DFT results

1. rock-salt InAs (space group Fm-3m): GFN1-xTB (tight binding) average volume per atom 19.5 Å^3/atom; vs measured: InAs (F-43m): volume = 27.79 Å³/atom (diffraction)
2. SiO2 (space group I41/amd), +3% biaxial strain in the (100) plane: revPBE average volume per atom 9.3 Å^3/atom; vs measured: unstrained SiO2 (P3221): volume = 12.58 Å³/atom (298 K, diffraction)
3. orthorhombic Ge3 O8 Sn1 (space group Cmmm, No. 65), -4.5% [001] uniaxial strain: DFT-PBE average volume per atom 10.3 Å^3/atom
4. orthorhombic Mo1 Re1 S8 W2 (space group Pmm2, No. 25): DFT (LDA) average volume per atom 16.8 Å^3/atom
5. orthorhombic Ta1 W2 (space group Fmmm, No. 69), +2% [100] uniaxial strain: EAM (force field) average volume per atom 16.6 Å^3/atom
6. 3R-molybdenum disulfide: PBE+D3(BJ) average volume per atom 17.2 Å^3/atom; vs measured: volume = 17.61 Å³/atom (diffraction)
7. rhombohedral HZO (HfZrO4) (space group R-3m, No. 166): MACE-MPA-0 (machine-learned potential) average volume per atom 11.2 Å^3/atom
8. orthorhombic Fe6 Mn1 Pt1 (space group Cmmm, No. 65), pressure: 3 GPa: DFT-PBE average volume per atom 12.0 Å^3/atom